C10H8Cl2Fe (C2/c): calculated and measured properties

### Volume
| source | value | notes |
|---|---|---|
| measured | 10.85 Å³/atom | 173 K, diffraction |
| r2SCAN+rVV10 | 10.4 Å³/atom | calculated |